Task: estimate the GGA-PBEsol result for ZrTa₂C₃ (P3̄m1).
Answer: unit-cell parameter a 3.188 Å, lattice constant c 7.824 Å, ρ_calc 11.80 g cm⁻³ and mean NN distance 2.240 Å

Q: What does GGA-PBEsol give for Fe3Ni3AlSb (Amm2) (+1.5% biaxial strain in the (001) plane)?
A: The unit-cell parameter a is 4.182 Å, the lattice parameter b is 5.198 Å, the lattice constant c is 8.989 Å, the ρ_calc is 8.368 g cm⁻³, the mean NN distance is 2.485 Å and the shortest Al–neighbor distance in the first coordination shell is 2.549 Å.

Experimentally, unstrained GeSb4Te7 (hexagonal, P-3m1) has a = 4.21, c = 23.65 Å. Experimentally, unstrained GeSb4Te7 (trigonal, P-3m1) has a density of 6.503 g/cm³ (calculated from lattice parameters).
Task: estimate the rVV10 result for hexagonal GST-147 ((0001) in-plane biaxial strain of +1.2%).
Answer: unit-cell parameter a 4.430 Å, lattice constant c 23.64 Å, ρ_calc 6.005 g cm⁻³, mean NN distance 3.086 Å, shortest Ge–neighbor distance in the first coordination shell 3.072 Å and d_max from Ge to its first coordination shell 3.072 Å

Task: estimate the LDA result for Co₂Ni₅Al₇ (P2/m) ((010) in-plane biaxial strain of +1.2%).
Answer: unit-cell parameter a 6.418 Å, lattice parameter b 2.764 Å, lattice constant c 9.109 Å, ρ_calc 6.234 g cm⁻³, mean NN distance 2.449 Å and shortest Al–neighbor distance in the first coordination shell 2.437 Å

When HfSiO4 (zircon type (hafnon), I41/amd) is measured, the density is 6.97 g/cm³ (synthetic).
Task: estimate the LDA result for HfSiO₄ (hafnium silicate) (Cmmm).
Answer: unit-cell parameter a 6.294 Å, lattice parameter b 6.456 Å, lattice constant c 2.927 Å, ρ_calc 7.555 g cm⁻³ and mean NN distance 1.836 Å

Task: estimate the GGA-PBEsol result for Ni₄GeSi (Pmn2₁).
Answer: unit-cell parameter a 3.732 Å, lattice parameter b 5.007 Å, lattice constant c 7.094 Å, ρ_calc 8.405 g cm⁻³ and mean NN distance 2.323 Å

Task: estimate the r²SCAN result for Ta₂NbN₃ (P6̄).
Answer: unit-cell parameter a 5.215 Å, lattice constant c 2.915 Å, ρ_calc 12.02 g cm⁻³ and mean NN distance 2.081 Å

Experiment gives Sr4Bi3 (I-43d) a = 10.101 Å (single crystal, single-crystal X-ray diffraction).
Q: What does GGA-PBE give for Sr₄Bi₃ (I4̄3d)?
A: The unit-cell parameter a is 10.21 Å, the ρ_calc is 6.106 g cm⁻³, the mean NN distance is 3.416 Å, the shortest Bi–neighbor distance in the first coordination shell is 3.416 Å and the d_max from Bi to its first coordination shell is 3.656 Å.

Task: estimate the GGA-PBEsol result for SnSi₆C₇ (R3m) (-2.4% uniaxial deformation along [0001]).
Answer: unit-cell parameter a 3.158 Å, lattice constant c 52.99 Å, ρ_calc 4.042 g cm⁻³, mean NN distance 1.870 Å, shortest Si–neighbor distance in the first coordination shell 1.817 Å and d_max from Si to its first coordination shell 1.917 Å

Q: What does r²SCAN give for KScNb₂O₆ (P4/mmm)?
A: The unit-cell parameter a is 3.994 Å, the lattice constant c is 7.886 Å, the ρ_calc is 4.828 g cm⁻³ and the mean NN distance is 2.133 Å.

Task: estimate the GGA-PBE result for DyFe₅GaAl₆ (Imm2).
Answer: unit-cell parameter a 5.021 Å, lattice parameter b 8.665 Å and lattice constant c 8.622 Å

Task: estimate the GGA-PBEsol result for PbSiGe₂ (Pmm2).
Answer: unit-cell parameter a 4.145 Å, lattice parameter b 4.188 Å, lattice constant c 5.989 Å, ρ_calc 6.079 g cm⁻³, mean NN distance 2.514 Å and shortest Pb–neighbor distance in the first coordination shell 2.639 Å

Q: What does GGA-PBE give for Ga₃As₂Sb (Cm)?
A: The unit-cell parameter a is 21.69 Å, the lattice parameter b is 4.183 Å, the lattice constant c is 7.239 Å, the ρ_calc is 5.155 g cm⁻³, the mean NN distance is 2.520 Å and the β (conventional cell) is 109.4 °.

Q: What does GGA-PBE give for MgCd₂ZnO₄ (P3m1) ((112̄0) in-plane biaxial strain of -1.5%)?
A: The unit-cell parameter a is 3.418 Å, the lattice constant c is 11.22 Å, the ρ_calc is 5.448 g cm⁻³, the mean NN distance is 2.037 Å, the shortest Mg–neighbor distance in the first coordination shell is 1.955 Å and the d_max from Mg to its first coordination shell is 2.064 Å.

Q: What does GGA-PBEsol give for MgCd₂ZnS₄ (P3m1) ((0001) in-plane biaxial strain of +1.5%)?
A: The unit-cell parameter a is 4.059 Å, the lattice constant c is 13.00 Å, the ρ_calc is 3.962 g cm⁻³, the mean NN distance is 2.430 Å, the shortest S–neighbor distance in the first coordination shell is 2.324 Å and the d_max from S to its first coordination shell is 2.529 Å.

Task: estimate the GGA-PBEsol result for MgZn₃S₂Se₂ (Amm2).
Answer: unit-cell parameter a 3.926 Å, lattice parameter b 7.910 Å, lattice constant c 11.13 Å, ρ_calc 4.250 g cm⁻³ and mean NN distance 2.380 Å